Measurements on SrCO3 (Pnma) find a = 6.023 Å (powder X-ray diffraction, on the paper's own axes). With r²SCAN0, we obtain for strontianite (strontium carbonate) (Pnma) a lattice parameter a of 5.986 Å, a b of 5.087 Å and a unit-cell parameter c of 8.389 Å.
In experiments on CuInO2 (R-3m), the highest zone-centre phonon is 678 cm⁻¹ (3-layer polytype, powder, Raman). Calculations on delafossite CuInO2 (R-3m) with DFT-PBEsol (remark: without LO-TO splitting) yield a maximum zone-center phonon frequency (no LO-TO splitting) of 655 cm^-1.
With revPBE, we obtain for spinel CuRh$_2$S$_4$ (Fd$\bar{3}$m) a total magnetic moment per atom of 0.0 μ_B/atom.
When CuInTe2 (I-42d) is measured, the band gap is 1.06 eV. Calculations on CuInTe2 (I-42d) with hybrid DFT (HSE06) yield a calculated minimum vertical gap between the valence and conduction bands of 1.04 eV.